GGA-PBEsol gives ordered Mg0.5Zn0.5O [#123] ((001) plane strained biaxially by +3%) (remark: without LO-TO splitting) a highest optical phonon frequency at Γ of 539 cm⁻¹.

SevenNet-l3i5 (machine-learned potential) predicts that tetragonal PbTiO3 (+2.4% strain applied along the [001] axis) has a cell volume per atom of 14.4 Å³/atom. In the lab, unstrained PbTiO3 (P4mm) shows a volume of 12.67 Å³/atom (158 K, diffraction).

GGA-PBE gives A7 Sb ((0001) plane strained biaxially by -1.5%) a softest optical mode frequency at q = 0 (negative if unstable) of 120.4 cm⁻¹.

PET-OMat-S (machine-learned potential) predicts that Rh3Ge [#221] (remark: without LO-TO splitting) has a highest optical phonon frequency at Γ of 221 cm⁻¹.